Calculated properties

Formula, Space group, System, observed, Method, Result
Hf2BTe MAX phase, -, -, -, PBEsol with the coupling to phonons, electronic heat capacity coefficient γ_el 7.27 mJ/(mol K²)
LuZnGe, P63/mmc, -, -, r2SCAN, volume per atom 19.0 Å³/atom
PbMg3, Pm-3m, -, -, r2SCAN, volume per atom 23.1 Å³/atom
Rb2Ni3Se4, Fmmm, -, -, r²SCAN+rVV10, volume per atom 24.0 Å³/atom
CsIO3, Pmn21, carriers: both, -, "a calculation of masses (PBEsol's bands fitted to HSE06's, with spin-orbit coupling)", "HSE06 electron effective mass along the lightest direction 0.50 m₀; m_e* (HSE06, heaviest direction) 1.16 m₀; HSE06 electron DOS mass 0.68 m₀; assured conduction-band density of states effective mass at the HSE06 level 0.68 m₀; n-type Fermi surface complexity factor N_v*K* from HSE06 1.0; assured n-type complexity factor calculated with the HSE06 hybrid functional 1.0"
Cu7Pt, Fm-3m, -, -, "r²SCAN+rVV10, from the optical spectrum", conduction-electron plasma energy 6.22 eV
Ga2InTlO6, P-3m1, temperature: 300, -, "Boltzmann equation in PET-OMAD, on a structure that the potential relaxed and DFT didn't", "mean lattice thermal conductivity κ_L at 300 K (BTE, machine learning potential) 12.61 W/mK; lattice thermal conductivity (LTC) along the highest-LTC direction, MLFF-based BTE, 300 K 14.45 W/mK; smallest principal value of the MLIP-based BTE lattice thermal conductivity tensor at 300 K 8.92 W/mK; ratio of largest to smallest principal lattice thermal conductivity at 300 K from the phonon Boltzmann equation with a machine-learnt potential 1.62; average lattice thermal conductivity without isotope scattering at 300 K from the Boltzmann transport equation with a machine-learned interatomic potential 12.68 W/mK; average fractional linewidth Γ/ω at T = 300 K from the phonon BTE with an ML potential 2.0 %"
Cu3Au-type Pt3Mg, -, -, "formation enthalpy -178 kJ/mol (powder, 298 K, solution calorimetry in tin)", r2SCAN, enthalpy of formation -0.62 eV/atom
PdY, Cmcm, -, -, r2SCAN, volume per atom 22.3 Å³/atom
Ga2Mg2Li, R-3m, "wavelength: 250, thickness: 10", -, "PBEsol, for the best-conducting or the mean polarisation", lowest plasmon energy (best-conducting or mean polarization) 12.38 eV
Nb2Sb3O8(BO3), P-1, -, -, r2SCAN, enthalpy of formation -2.15 eV/atom
SrBi2O(BO3)2, P63, -, -, r2SCAN, net magnetic moment μ 0.00 μ_B/atom
NaAg2HS2, P3m1, -, -, "r²SCAN with independent particles and r²SCAN's gap, at long wavelengths", long-wavelength birefringence in the independent-particle approximation 0.182; static refractive index in the independent-particle approximation 2.54
PbAu4Sb3, Imm2, -, -, PBEsol, superconducting coherence length in the clean limit 731 nm; electron–phonon coupling constant times mean square phonon energy 43 meV²; intrinsic London penetration depth 51 nm; ω_ln 6.6 meV
Tl5Te3, I4/mcm, -, volume 31.44 Å³/atom (diffraction), r²SCAN+rVV10, volume per atom 31.7 Å³/atom
InYSb2O8, P2/c, -, -, HSE06, calculated band gap 3.68 eV